Simulation summary

Formula, Symmetry, System, experiment, Theory, Result
SrYAuSe3, -, "(010) slab, with a thickness of about 8 Å, orientation given in the ordered crystal's own axes", -, rev-vdW-DF2, calculated smallest direct gap 1.845 eV
Mo2S3Te, P2/m, "sheet, 2 layers", -, N12-SX, calculated smallest direct gap 2.015 eV
cadmium(II) bromide, #166, "2D form, 3-layer slab", -, r2SCAN+rVV10, calculated smallest direct gap 3.611 eV
gallium orthoarsenate, #20, -, -, HSE12s, calculated smallest direct gap 5.877 eV
Cu2CdGeSSe3, #8, "(010)-oriented surface, 16.0 Å slab", -, AM05, calculated smallest direct gap 0.566 eV
perite PbBiO2Cl, -, "(110)-oriented surface, 20.4 Å slab", "PbBiO2Cl (Cmcm): optical gap 2.45 eV (at an unstated temperature, by diffuse reflectance, on a powder)", DFT-PBEsol, calculated smallest direct gap 2.086 eV
KClF6, #148, -, -, PBEsol+D3(BJ), calculated smallest direct gap 3.370 eV
Ag2SiSeTe2, #36, -, -, HISS, calculated smallest direct gap 1.847 eV; hole mass (harmonic mean over directions) 0.640 m_e